We ran PBEsol+DMFT on Co5Cu4 (I4/mmm) and found that its calculated bandgap is 0.00 eV.
When PSe5W (C2/c) is calculated with HSE06, the ΔE_f is -0.02 eV atom⁻¹.
When C24H12Cl4N4O2S8 (P-1) (pressure: 2 GPa) is calculated with rVV10, the mean atomic volume is 11.6 Å3/atom. In experiments on C24H12Cl4N4O2S8 (P-1) at ambient pressure, the volume is 13.26 Å³/atom (293 K, diffraction).
We ran r²SCAN+D4 on C10H4N2S2 (P21/c) and found that its direction-averaged hole mass m_h (harmonic mean) is 2.831 m₀.
We ran HSE06 on Ag4AuCuNb2Te8 (I-4m2) (pressure: 3 GPa) and found that its cell parameter a is 8.790 Å, its unit cell dimension c is 11.97 Å, its theoretical density is 6.816 g cm⁻³, its mean NN distance is 2.637 Å, its shortest center-to-vertex distance in the Cu coordination polyhedron is 2.540 Å and its longest center-to-vertex distance in the Cu coordination polyhedron is 2.540 Å.
We ran HSE06 on Mg2O3V (Immm) ([010] axis strained by +2%, remaining dimensions unchanged) and found that its net magnetization is 0.00 μB per atom.
We ran SevenNet-l3i5 (machine-learned potential) on Lu4Co2NiZn (R-3m) (on the lattice of Sc4Co2NiZn) and found that its VRH shear modulus G is 34.71 GPa, its Young's modulus (Voigt–Reuss–Hill average) is 96.98 GPa, its single-crystal elastic constant C11 is 200.5 GPa, its single-crystal elastic constant C12 is 137.3 GPa, its single-crystal elastic constant C13 is 135.6 GPa and its single-crystal elastic constant C33 is 193.3 GPa.
We ran r²SCAN+D3(BJ) on S2Zr (P63mc) (-0.5% (0001) biaxial strain) and found that its mean atomic volume is 22.8 Å3/atom.
When AsGa4NP2 (Cm) is calculated with r²SCAN, the mean atomic volume is 18.3 Å3/atom.
When AgPdNiGa (Pmmm) is calculated with HSE12s (remark: doubtful), the mean Fermi speed is 6.235 10⁵ m/s.
When Co2WAl2 (I4/mmm) is calculated with HSE06 (remark: doubtful), the ΔE_f is 0.09 eV atom⁻¹.
When B3Hf2 (Cmcm) is calculated with r²SCAN, the cell parameter a is 3.473 Å, the lattice parameter b is 20.09 Å, the unit cell dimension c is 3.166 Å, the theoretical density is 11.71 g cm⁻³ and the mean NN distance is 2.098 Å.
When Zr2SnSSe5 (Cm) is calculated with r²SCAN+D3(BJ) (remark: doubtful), the mean atomic volume is 25.7 Å3/atom.
When ordered Sn0.4Ge0.6Se (Immm) ((001) biaxial strain, ε_∥ = +3%, ε_⊥ = 0) is calculated with r²SCAN, the E_strain is 17.13 meV per atom and the average in-plane stress (σ_xx + σ_yy)/2 (tensile > 0) is 3.650 GPa.
When rutile F2Mg (+3% (110) biaxial strain) is calculated with DD-r²SCANH, the calculated minimum direct band gap is 13.29 eV. Experiment gives unstrained F2Mg (P42/mnm) a band gap of 12.0 eV.
When Cu7Ni5 (Cmmm) is calculated with PBEsol, the DOS within ~0.4 eV of E_F is 0.947 states/eV per atom, the spin polarization near the Fermi level is -20.56 %, the VRH shear modulus G is 75.96 GPa, the Young's modulus (Voigt–Reuss–Hill average) is 201.6 GPa, the maximum atom-resolved spin moment is 0.278 μB and the ν_H is 0.327.
When CoMnSi2Zr (I-4m2) is calculated with PBEsol, the net magnetization is 0.34 μB per atom.
When Co4Cu5Ni (P3m1) is calculated with r²SCAN, the net magnetization is 0.80 μB per atom.
We ran MGGAC on Ni5Pr (P6/mmm) (+1.6% (0001) biaxial strain) (remark: doubtful) and found that its net magnetization is 0.64 μB per atom.
We ran HSE06 on Hf2S7SeZr2 (Cm) (pressure: 2 GPa) and found that its calculated minimum direct band gap is 0.999 eV.
We ran HSE06 on F6LiRbSn (P312) and found that its calculated minimum direct band gap is 7.975 eV.
When Co2IrRhTa4 (Amm2) (fixed Zr4IrRhCo2 cell) is calculated with PBEsol, the mean NN distance is 2.698 Å and the first-shell ⟨d⟩ at the Ta site is 2.884 Å.
When Sc4IrCoPt2 (R-3m) is calculated with PBEsol, the ΔE_f is -0.93 eV atom⁻¹.
When BaO6PbScTi (F-43m) is calculated with SevenNet-l3i5 (machine-learned potential), the lowest q = 0 optical phonon frequency ν_opt (minus sign if imaginary) is -130.7 cm-1.
When NbAlCo (P63/mmc) is calculated with HSE06 (remark: doubtful: a missing or small moment may come from starting with too little spin, or none), the DOS within ~0.2 eV of E_F is 0.352 states/eV per atom, the VRH shear modulus G is 68.11 GPa, the Young's modulus (Voigt–Reuss–Hill average) is 183.3 GPa, the single-crystal elastic constant C11 is 296.1 GPa, the single-crystal elastic constant C12 is 213.8 GPa and the single-crystal elastic constant C13 is 105.7 GPa.
When MgPb3S2Se2 (R-3m) is calculated with r²SCAN+rVV10 (remark: doubtful: it includes the strain energy of another functional's geometry), the ΔE_f is -0.89 eV atom⁻¹.
We ran r²SCAN+D3(BJ) on C4OS5 (Pc) and found that its conduction-band effective mass is 1.55 m₀.
We ran MS-PBEl on ClHOSr (P63mc) (+0.75% (11-20) biaxial strain) and found that its calculated bandgap is 5.68 eV.
We ran r²SCAN+D3(BJ) on C10H16N2Se2 (P-1) (pressure: 1 GPa) and found that its direction-averaged hole mass m_h (harmonic mean) is 2.106 m₀.
When SSb2Te2 (Cm) (pressure: 1.5 GPa) is calculated with rev-vdW-DF2, the mean atomic volume is 28.1 Å3/atom.
When VNi7 (I4/mmm) is calculated with SevenNet-l3i5 (machine-learned potential), the VRH shear modulus G is 71.45 GPa, the Young's modulus (Voigt–Reuss–Hill average) is 192.2 GPa, the single-crystal elastic constant C11 is 269.6 GPa, the single-crystal elastic constant C12 is 170.2 GPa, the single-crystal elastic constant C13 is 179.3 GPa and the single-crystal elastic constant C33 is 261.3 GPa.
We ran HSEsol on wolframite InO4Ta and found that its conduction-band effective mass is 0.97 m₀.